DFT results

- BaSe (Fm3̄m), with the lattice vectors of PbSe: HSE06 hybrid DFT theoretical smallest valence-to-conduction band gap at the same k-point 2.309 eV; vs experiment: unstrained BaSe (NaCl type, Fm-3m): smallest direct gap = 3.66 eV (single crystal, 2 K, direct gap at X point)
- InGaNSb (R3m): r2SCAN meta-GGA theoretical energy gap 0.0 eV
- HfTaCN (P4/mmm): PET-OMAD-S (machine-learned potential) G_VRH 152.4 GPa, polycrystalline Young's modulus (Hill) 385.2 GPa, elastic modulus C11 488.6 GPa, elastic modulus C12 245.3 GPa, elastic modulus C13 101.8 GPa, elastic modulus C33 576.7 GPa
- zinc-blende ZnS (F-43m), +2.4% biaxial strain in the (001) plane: SevenNet-0 (machine-learned potential) softest optical mode frequency at q = 0 (negative if unstable) 224.6 1/cm
- rock-salt CaTe (Fm3̄m), at 1 GPa: HSE06@PBE theoretical energy gap 2.2 eV; vs experiment: CaTe (Fm-3m) at ambient pressure: optical gap = 4.1 eV
- HgAl2S4 (I-4): GGA-PBEsol (remark: without LO-TO splitting) highest-frequency Γ mode without LO–TO splitting 450 1/cm
- B1 SrSe, (001) in-plane biaxial strain of -3.6%, no out-of-plane cell relaxation: HSE06 hybrid DFT theoretical energy gap 2.8 eV; vs experiment: unstrained SrSe (NaCl type, Fm-3m): band gap = 3.81 eV (single crystal, 2 K, indirect, X conduction band to Gamma valence band)
- CdSe (P6₃/mmc): PET-OMAD-S (machine-learned potential) Debye temperature derived from elastic moduli 158.0 K; vs experiment: CdSe (P63mc): Debye temperature = 180 K